Calculated properties

Task: estimate the RPBE result for ferroelectric lithium metaniobate (R3c) ((0001) biaxial strain, ε = +1.5%) (remark: doubtful: the k-points may have missed a band edge, or a crossing of bands).
Answer: m_e* 1.35 m_e

Q: What does CHGNet 0.3.0 (machine-learned potential) give for 2H-NbLiS₂ (ε = -3.6% along [112̄0], all other strain components zero)?
A: The energy difference ΔE with respect to the unstrained lattice is 7.404 meV per atom and the uniaxial normal stress (compression negative) is -4.468 GPa.

Task: estimate the PBE result for fcc palladium.
Answer: K_0 168 GPa
Experimentally, it has a bulk modulus of 176 GPa (cast).

Q: What does PET-OMat-S (machine-learned potential) give for Mg3Zn5S7Se (P3m1)?
A: The single-crystal elastic constant C44 is 21.25 GPa.

Q: What does r2SCAN give for Ni₄PtPdMn₂ (Pmm2)?
A: The calculated bandgap energy is 0.00 eV.

Q: What does r²SCAN+D3(BJ) give for SnZnO₂ (P4mm)?
A: The m_e* is 0.53 m_e.

Q: What does GW (G0W0 from PBE) give for Li2SrSnS4 (I-42m) (+2.4% uniaxial strain along [100])?
A: The calculated bandgap energy is 3.88 eV.
Experimentally, unstrained Li2SrSnS4 (I-42m) has a band gap of 3.1 eV (powder, optical absorption edge).

Q: What does PBE give for trizinc diantimonide (Zn₃Sb₂) (P4₂/nmc)?
A: The D_calc is 5.680 g cm⁻³, the average nearest-neighbor distance is 2.663 Å, the a is 9.160 Å, the cell length c is 12.26 Å and the average distance from the Sb site to its first coordination shell is 2.726 Å.
In the lab, Zn3Sb2 (phase not stated) shows a density of 6.327 g/cm³ (specific gravity).

Q: What does PBEsol give for LaYIn2O6 (P3m1) (at 6 GPa)?
A: The average volume per atom is 12.8 Å^3/atom.

Task: estimate the PBE result for antifluorite dilithium selenide.
Answer: a 6.009 Å, D_calc 2.843 g cm⁻³ and average nearest-neighbor distance 2.602 Å
Measurements on it find a = 6.01 Å (cF12) and a density of 2.91 g/cm³.

Q: What does rigid-ion Morse (force field) give for TiSiO4 (Cmmm) (-1.5% uniaxial strain along [100])?
A: The average volume per atom is 9.3 Å^3/atom.

Q: What does PBE give for CrScB₄ (Pbam)?
A: The average volume per atom is 9.0 Å^3/atom.

Task: estimate the r2SCAN result for hcp elemental ruthenium (P6₃/mmc) ((101̄0) biaxial strain, ε = +3%).
Answer: average volume per atom 14.1 Å^3/atom
In the lab, unstrained Ru (P63/mmc) shows a volume of 13.57 Å³/atom (diffraction).

Q: What does r2SCAN give for Ga₅P₂Bi₃ (Imm2) (remark: doubtful: it includes the strain energy of another functional's geometry)?
A: The ΔH_f is -0.12 eV per atom.

Task: estimate the r2SCAN result for SnHfO₄ (Pmma).
Answer: average volume per atom 20.3 Å^3/atom

Task: estimate the r2SCAN result for Mg₂LiNaF₆ (Amm2).
Answer: a 7.252 Å, unit-cell parameter b 2.940 Å, cell length c 9.608 Å, D_calc 3.121 g cm⁻³, average nearest-neighbor distance 1.999 Å and minimum first-shell distance around Li 1.970 Å

Q: What does PBE give for InKClBr (P4mm) ((100) biaxial strain, ε = +1%)?
A: The energy difference ΔE with respect to the unstrained lattice is 0.943 meV per atom and the direction-averaged in-plane stress σ_ip (positive for tension) is 0.494 GPa.

Q: What does PBEsol give for Pt₃Fe (P4/mmm) ((001) biaxial strain, ε = +1.5%)?
A: The relative change in the (001) interplanar spacing is -1.838 %.

Task: estimate the PBE result for Zn₃MgSb₂S (P4/mmm) (remark: without LO-TO splitting).
Answer: highest-frequency Γ mode without LO–TO splitting 272 1/cm

Q: What does PBEsol+D3 give for a nanosheet of cadmium diiodide (CdI₂)?
A: The electron affinity (EA) is 3.80 eV.

Task: estimate the r2SCAN result for CuCaP (P6₃/mmc) ([0001] axis strained uniaxially by -3%).
Answer: energy difference ΔE with respect to the unstrained lattice 4.974 meV per atom and uniaxial normal stress (compression negative) -2.973 GPa

Q: What does r2SCAN give for Y3InN4 (C2/m) (C2/m order with 42% unlike pairs)?
A: The a is 11.29 Å, the unit-cell parameter b is 3.435 Å, the cell length c is 5.936 Å, the D_calc is 6.400 g cm⁻³ and the average nearest-neighbor distance is 2.410 Å.

Task: estimate the PBE result for ZrAl₂CaO₆ (P4/mmm) (in the unit cell of SrAl₂ZrO₆).
Answer: m_e* 0.63 m_e

Q: What does PW91 give for VTiO₄ (Cmmm) ([001] axis strained uniaxially by +1%)?
A: The net magnetic moment μ is 0.17 μB/atom.